Compound, Space group, Case, Method, Remark, Result, lab value
BaH2SiP4O14, "P-1, triclinic", "Ge atom occupying a P lattice site (GeP) (site 2 of 2), 1 in every 8 substituted", optB88-vdW, doubtful: it includes the strain energy of another functional's geometry, substitution energy 5.0 eV, -
Cs4Cu2SbBi, "Amm2, orthorhombic", -, r²SCAN, -, formation energy -0.4 eV/atom, -
YGe2TaO8, "I-4, tetragonal", "neutral Li interstitial defect (Li_i), simulation box of 24 atoms", PBEsol, doubtful: two programs disagree under PBEsol, net spin moment of the cell 1 μB; largest spin moment on one atom 0.332 μB, -
HfCl2Br2, P2/c, "V substituting for Hf, 1 in 6", r2SCAN+rVV10, -, net spin moment of the cell 1 μB; largest spin moment on one atom 1.072 μB, -
β-TeO3, -, "vanadium atom occupying a Te lattice site, 1 in every 8 substituted", r²SCAN, -, calculated widest gap near the Fermi level 2.037 eV; calculated gap between filled and empty levels 0.000 eV, "undoped TeO3 (VF3-type rhombohedral (phase I, beta-TeO3), R-3c): band gap 3.25 eV (powder)"
Sr2Ca2Zn3, "R-3m, rhombohedral", "(0001) surface plane, 8.8 Å thick", LDA, -, work function 2.6 eV, -
TiMoCN, "P-3m1, trigonal", "Sn atom occupying a Ti lattice site (SnTi) (next to 6 N), 1 in every 8 substituted", PBEsol, -, density of states within about 0.4 eV of the Fermi level 0.417 states/eV per atom, -
CsNa2H2F, Immm, "(010) surface, 4.6 Å film", PET-MAD-S 1.6 (machine-learned potential), -, surface energy 0.3 J/m2, -